W3O4Cl8 (space group P1) by a fit to the RPA's screening (on r2SCAN's bands) -> inverse range of the dielectric screening 1.22 Å⁻¹
UTaB4 (space group P6/mmm) by r2SCAN (remark: the magnetic order is undecided) -> magnetization M 0.0 μB per atom
rocksalt cobalt monoxide (space group Fm-3m), kelvin: 600 by PBEsol+DMFT on the frontier bands at 600 K, paramagnetic -> band gap in the paramagnetic state (frontier-band DMFT) 2.5 eV, paramagnetic-state persistent on-site moment (one Cartesian component) from dynamical mean-field theory on the frontier bands 3 μ_B
BaMg2As2 (space group I4/mmm) by r2SCAN -> magnetization M 0.0 μB per atom
LiF·2H2O (space group I-42d) by evGW0 from r2SCAN -> evGW0 direct band gap 11.62 eV
LaPtB (space group I41md) by r2SCAN -> magnetization M 0.0 μB per atom
ZrTi3Ni12 (space group P-3m1), pair: Ti Zr by PET-OMATPES, in a cluster expansion on structures that the potential relaxed and DFT didn't -> chemical ordering energy from a cluster expansion fitted to a machine-learning potential -2 meV/atom
Pb2TeO5 (space group C2/c) by PBE -> cell volume per atom 16 Å3/atom; vs experiment: volume 14.66 Å³/atom (diffraction)
Y2NiCoO6 (space group P21/c) by r2SCAN+U -> formation enthalpy -2.6 eV per atom
KOH (space group R3m) by r2SCAN+rVV10 -> formation enthalpy -1.4 eV per atom; vs experiment: KOH (P21/m): formation enthalpy -424.7 kJ/mol (298 K)
LiOsMoO6 (space group R3) by r2SCAN -> formation enthalpy -1.7 eV per atom
Bi2Pd5O8 (space group P-4m2) by r2SCAN+rVV10 -> formation enthalpy -0.8 eV per atom
Mg4Mn2GeO8 (space group I4/mmm), start: HSE06 by spin-polarised G0W0@HSE06 (with PBEsol+U's spin-orbit coupling added) -> HSE06+G0W0 band gap with spin-orbit coupling 4.30 eV, conduction-band-edge exchange splitting ΔE_ex (G₀W₀/HSE06 + SOC) 0.00 eV, E(lowest empty d) − E_CBM (G₀W₀/HSE06 + SOC) 2.52 eV
BaHf(BO3)2 (space group R-3c) by r2SCAN -> bulk modulus 100 GPa
LiNi12B6 (space group R-3m) by r2SCAN -> theoretical band gap 0.0 eV
Y4Ge2BrCl3 (space group Pmm2) by HSEsol -> crystal density 4.20 g cm⁻³, E_hull (compound itself excluded from the hull) 41 meV/atom
Na2B2TeO7 (space group C2/c) by r2SCAN -> magnetization M 0.0 μB per atom
SrGeN2 (space group P21/c) by PBE -> crystal density 5.00 g cm⁻³, E_hull (compound itself excluded from the hull) -88 meV/atom, E_coh 4.49 eV per atom
CeScSi (space group I4/mmm) by PBE -> maximum local magnetic moment 0.97 μ_B, μ_0M 0.27 T, magnitude of the spin polarisation of the Fermi-level density of states 68 %, energy advantage of parallel spin alignment over the best alternative arrangement 31 meV per magnetic atom; vs experiment: CeScSi (P-1): ordered moment 1.51 μB (for Ce, 1.5 K, neutron powder diffraction)
Sr2NiRhO6 (space group R-3) by r2SCAN+U -> cell volume per atom 12 Å3/atom
Ba2CdAlSi2 (space group P-6m2) by r2SCAN -> cell volume per atom 29 Å3/atom
LuCuSn (space group P63mc) by r2SCAN -> formation enthalpy -0.6 eV per atom
barium fluorosilicate (BaSiF6) (space group R-3m) by the Bethe-Salpeter equation (on r2SCAN's bands) -> lowest singlet exciton binding energy from the Bethe–Salpeter equation 1.605 eV, first bright exciton energy above S_1 506 meV, total oscillator strength per unit volume of the lowest-energy bright exciton 3.96 per nm³, oscillator strength of the first bright exciton along its strongest polarization direction 5.9 per nm³, ΔE_ST 282.8 meV
Cs2P2S6 (space group Immm) by HSEsol -> theoretical band gap 2.9 eV
Fe2VF6 (space group C2/m) by r2SCAN+U -> E_hull (compound itself excluded from the hull) 44 meV/atom
Pt2MnAl (space group I4/mmm) by PBE -> cell volume per atom 15 Å3/atom
LaSbBr6 (space group P3) by r2SCAN, harmonic -> lowest optical phonon frequency ω_opt(Γ) in r2SCAN (< 0 if imaginary) 39 cm^-1, largest vibrational wavenumber at the Brillouin-zone centre (r2SCAN, LO shift omitted) 210 cm^-1, lowest wavenumber of the cell-doubling phonons calculated with r2SCAN (negative if imaginary) 17 cm^-1, r²SCAN minimum phonon frequency (negative if imaginary, otherwise set to 0) 0 cm^-1, r²SCAN maximum phonon frequency ω_max 228 cm^-1, mean vibrational frequency from the r²SCAN functional 100 cm^-1
Cs2FeSbSe4 (space group C2/m) by r2SCAN+rVV10 -> formation enthalpy -0.8 eV per atom
NaMn2SbPo (space group I41md) by a study of an altermagnet's splitting in HSE06 (with r2SCAN's k-mesh correction) (remark: from a coarse k-mesh) -> HSE06 mean altermagnetic band splitting 0.187 eV
Fe2NiSi2 (space group C2/m) by r2SCAN -> magnetization M 0.0 μB per atom
Cs3Mg2HgBi3 (space group Pmmn) by r2SCAN+rVV10 -> formation enthalpy -0.5 eV per atom
Hf3Fe2IrSb3 (space group Imm2) by PBE -> formation enthalpy -0.5 eV per atom